Computed values

r²SCAN+U predicts that CaV4O10 (Pmm2) has a bulk modulus K of 61 GPa.
r2SCAN gives ordered Mg0.5Zn0.5O (P3m1) a r2SCAN phonon thermal conductivity in the a direction at room temperature from Boltzmann transport theory of 51.38 W/mK, a lattice contribution to the thermal conductivity along b at room temperature (Boltzmann transport, r2SCAN meta-GGA) of 51.38 W/mK, a lattice contribution to the c-axis thermal conductivity at room temperature from Boltzmann transport theory at the r2SCAN level of 36.14 W/mK, a cutoff MFP giving half of the total lattice thermal conductivity at room temperature by the BTE with the r2SCAN meta-GGA of 85.8 nm, a mean κ_lat at room temperature with no phonon–isotope scattering (r2SCAN phonon BTE) of 50.44 W/mK and a r2SCAN BTE 4ph share of heat-carrying phonon scattering at room temperature of 7.0 %.
r2SCAN predicts that BaMoTeO5F2 (P2_1/c) has an atomic volume of 15 Å^3/atom. Experiment gives it a volume of 15.20 Å³/atom (293 K, diffraction).
r2SCAN predicts that AgAuZn2(110) (Fm-3m) has a γ_surf of 0.9 J/m².